First-principles data

1. tetragonal HfMn2O4 (P4122, no. 91): PBE+U lattice constant a 6.386 Å, lattice constant c 8.947 Å
2. trigonal SnGa2CdO6 (P-3m1, no. 164), (0001) biaxial strain, ε = -2%: PBE+D3(BJ) lattice constant a 3.187 Å, lattice constant c 14.14 Å, density 6.227 g/cm³, mean distance to the nearest neighbour 1.963 Å, shortest distance from Cd to its first shell of neighbours 2.275 Å, longest distance from Cd to its first shell of neighbours 2.275 Å
3. MoWB8 (C2/m): GGA-PBEsol lattice constant a 7.599 Å, lattice constant b 2.949 Å, lattice constant c 7.598 Å, density 7.226 g/cm³, mean distance to the nearest neighbour 1.865 Å, β of the conventional cell 98.69 °
4. orthorhombic NbEu3B7 (Cmcm, no. 63): PBE+U lattice constant a 3.582 Å, lattice constant b 16.87 Å, lattice constant c 9.792 Å
5. BaTm2NiSe5 (I4/mcm): GGA-PBE lattice constant a 7.876 Å, lattice constant c 14.11 Å
6. tetragonal Ti2SrBaO6 (P4/mmm, no. 123), (001) biaxial strain, ε = -1.5%: GGA-PBEsol lattice constant a 5.492 Å, lattice constant c 3.977 Å, density 5.767 g/cm³, mean distance to the nearest neighbour 2.112 Å, shortest distance from O to its first shell of neighbours 1.942 Å, longest distance from O to its first shell of neighbours 1.989 Å
7. hexagonal CuTi (P-6m2, no. 187), at 1.5 GPa: r²SCAN lattice constant a 2.679 Å, lattice constant c 4.512 Å, density 6.598 g/cm³, mean distance to the nearest neighbour 2.679 Å, shortest distance from Ti to its first shell of neighbours 2.679 Å, longest distance from Ti to its first shell of neighbours 2.735 Å [expt.: CuTi (amorphous) at ambient pressure: density 6.25 g/cm³]
8. In2GaS4 (P3m1): PBE+D3(BJ) lattice constant a 3.921 Å, lattice constant c 12.56 Å, density 4.246 g/cm³, mean distance to the nearest neighbour 2.456 Å
9. HfTi4C2N3 (R3m), -1% biaxial strain in the (0001) plane: r²SCAN lattice constant a 3.046 Å, lattice constant c 37.66 Å, density 7.175 g/cm³, mean distance to the nearest neighbour 2.142 Å, shortest distance from Ti to its first shell of neighbours 2.118 Å, longest distance from Ti to its first shell of neighbours 2.180 Å
10. orthorhombic GeSi5 (Imm2, no. 44), +2% [001] uniaxial strain: GGA-PBEsol lattice constant a 3.855 Å, lattice constant b 11.55 Å, lattice constant c 5.585 Å, density 2.844 g/cm³, mean distance to the nearest neighbour 2.368 Å, shortest distance from Ge to its first shell of neighbours 2.404 Å
11. rhombohedral CoRuSi4 (R-3m, no. 166), at 3 GPa: GGA-PBE lattice constant a 3.734 Å, lattice constant c 20.47 Å, density 5.489 g/cm³, mean distance to the nearest neighbour 2.311 Å, shortest distance from Co to its first shell of neighbours 2.260 Å, longest distance from Co to its first shell of neighbours 2.321 Å
12. orthorhombic Na4AgCl5 (Immm, no. 71), (001) biaxial strain, ε = -4.5%: GGA-PBEsol lattice constant a 3.773 Å, lattice constant b 5.311 Å, lattice constant c 20.45 Å, density 3.057 g/cm³, mean distance to the nearest neighbour 2.656 Å, shortest distance from Cl to its first shell of neighbours 2.656 Å
13. orthorhombic NiPtSi2 (Pmn21, no. 31), (001) biaxial strain, ε = -1.6%: LDA lattice constant a 3.430 Å, lattice constant b 5.233 Å, lattice constant c 5.825 Å, density 9.845 g/cm³, mean distance to the nearest neighbour 2.325 Å, shortest distance from Si to its first shell of neighbours 2.319 Å
14. trigonal Mo2WNbS8 (P3m1, no. 156), (0001) biaxial strain, ε = +1%: PBE+D3(BJ) lattice constant a 3.218 Å, lattice constant c 23.94 Å, density 5.608 g/cm³, mean distance to the nearest neighbour 2.424 Å, shortest distance from W to its first shell of neighbours 2.420 Å, longest distance from W to its first shell of neighbours 2.420 Å
15. rhombohedral HfLi8O6 (R-3, no. 148), at 2.5 GPa: r²SCAN lattice constant a 5.398 Å, lattice constant c 15.22 Å, density 4.281 g/cm³, mean distance to the nearest neighbour 1.911 Å, mean distance from the Hf site to its 6 nearest neighbours 2.086 Å
16. Cd3SeTe2 (C2), +1.5% biaxial strain in the (001) plane: GGA-PBEsol lattice constant a 7.656 Å, lattice constant b 4.564 Å, lattice constant c 9.905 Å, density 6.443 g/cm³, mean distance to the nearest neighbour 2.760 Å, shortest distance from Te to its first shell of neighbours 2.821 Å
17. monoclinic MnLi2O3: PBE+U lattice constant a 4.993 Å, lattice constant b 8.630 Å, lattice constant c 5.071 Å, β of the conventional cell 109.5 ° [expt.: a = 4.928, b = 8.527, c = 5.022 Å (monoclinic layered, honeycomb ordered, synchrotron powder diffraction, on the paper's own axes)]
18. WMoS3Se (P3m1): PBE+D3(BJ) lattice constant a 3.182 Å, lattice constant c 12.25 Å, density 7.030 g/cm³, mean distance to the nearest neighbour 2.426 Å, shortest distance from Se to its first shell of neighbours 2.527 Å, longest distance from Se to its first shell of neighbours 2.527 Å
19. Nb2WMo (Pmm2), +1% biaxial strain in the (001) plane: GGA-PBE lattice constant a 3.260 Å, lattice constant b 4.612 Å, lattice constant c 9.074 Å, density 11.33 g/cm³, mean distance to the nearest neighbour 2.768 Å, shortest distance from Nb to its first shell of neighbours 2.777 Å
20. hexagonal GaInSeTe (P-6m2, no. 187): PBE+D3(BJ) lattice constant a 4.051 Å, lattice constant c 16.54 Å, density 5.527 g/cm³, mean distance to the nearest neighbour 2.650 Å
21. tetragonal ZnCa2N2 (I4/mmm, no. 139), (001) biaxial strain, ε = +1.6%: GGA-PBEsol lattice constant a 3.607 Å, lattice constant c 12.39 Å, density 3.576 g/cm³, mean distance to the nearest neighbour 2.034 Å, shortest distance from Ca to its first shell of neighbours 2.352 Å, longest distance from Ca to its first shell of neighbours 2.558 Å [expt.: unstrained ZnCa2N2 (I4/mmm): a = 3.583, c = 12.658 Å]
22. trigonal Al2InSb3 (P3m1, no. 156), at 1.5 GPa: GGA-PBEsol lattice constant a 4.402 Å, lattice constant c 10.78 Å, density 4.901 g/cm³, mean distance to the nearest neighbour 2.666 Å, shortest distance from In to its first shell of neighbours 2.747 Å, longest distance from In to its first shell of neighbours 2.788 Å
23. orthorhombic Nb5TaN6 (Pmm2, no. 25): GGA-PBEsol lattice constant a 2.933 Å, lattice constant b 8.577 Å, lattice constant c 5.079 Å, density 9.483 g/cm³, mean distance to the nearest neighbour 2.211 Å
24. rhombohedral Al4C2Ge (R3m, no. 160), at 3 GPa: GGA-PBE lattice constant a 3.202 Å, lattice constant c 33.50 Å, density 3.426 g/cm³, mean distance to the nearest neighbour 2.118 Å, shortest distance from C to its first shell of neighbours 1.877 Å, longest distance from C to its first shell of neighbours 2.120 Å
25. monoclinic GeSi5N8 (Pm, no. 6), (010) biaxial strain, ε = +0.8%: LDA lattice constant a 7.701 Å, lattice constant b 2.915 Å, lattice constant c 7.724 Å, density 3.588 g/cm³, mean distance to the nearest neighbour 1.741 Å, shortest distance from Ge to its first shell of neighbours 1.796 Å
26. hexagonal BN, at 4.5 GPa: r²SCAN+rVV10 lattice constant a 2.492 Å, lattice constant c 6.073 Å, density 2.524 g/cm³, mean distance to the nearest neighbour 1.438 Å, shortest distance from N to its first shell of neighbours 1.438 Å, longest distance from N to its first shell of neighbours 1.438 Å [expt.: BN (hexagonal, P63/mmc) at ambient pressure: a = 2.5, c = 6.65 Å, density 2.25 g/cm³ (theoretical)]
27. tetragonal PbGeTi2O6 (I4mm, no. 107), (001) biaxial strain, ε = -1%: GGA-PBE lattice constant a 5.303 Å, lattice constant c 9.915 Å, density 5.617 g/cm³, mean distance to the nearest neighbour 1.948 Å, shortest distance from Ti to its first shell of neighbours 1.718 Å, longest distance from Ti to its first shell of neighbours 1.718 Å
28. tetragonal Ni7Pt5Fe4 (P-4m2, no. 115): GGA-PBEsol lattice constant a 3.654 Å, lattice constant c 14.70 Å, density 13.62 g/cm³, mean distance to the nearest neighbour 2.563 Å, shortest distance from Ni to its first shell of neighbours 2.558 Å, longest distance from Ni to its first shell of neighbours 2.668 Å
29. tetragonal RuSrO3 (I4/mcm, no. 140), (001) biaxial strain, ε = +1.2%: GGA-PBE lattice constant a 5.621 Å, lattice constant c 7.956 Å, density 6.255 g/cm³, mean distance to the nearest neighbour 2.118 Å, shortest distance from Sr to its first shell of neighbours 2.582 Å, longest distance from Sr to its first shell of neighbours 3.063 Å [expt.: unstrained RuSrO3 (orthorhombic, Pnma): density 6.484 g/cm³]
30. VMo3N4 (P-3m1): GGA-PBE lattice constant a 2.841 Å, lattice constant c 11.17 Å, density 8.401 g/cm³, mean distance to the nearest neighbour 2.142 Å
31. monoclinic Ga7P4As2Sb (Cm, no. 8): GGA-PBEsol lattice constant a 13.10 Å, lattice constant b 3.956 Å, lattice constant c 11.87 Å, density 4.794 g/cm³, mean distance to the nearest neighbour 2.384 Å, β of the conventional cell 95.73 °
32. rhombohedral FeNi3 (R-3m, no. 166), (0001) biaxial strain, ε = -1%: GGA-PBEsol lattice constant a 2.436 Å, lattice constant c 24.31 Å, density 9.248 g/cm³, mean distance to the nearest neighbour 2.436 Å, shortest distance from Fe to its first shell of neighbours 2.436 Å, longest distance from Fe to its first shell of neighbours 2.465 Å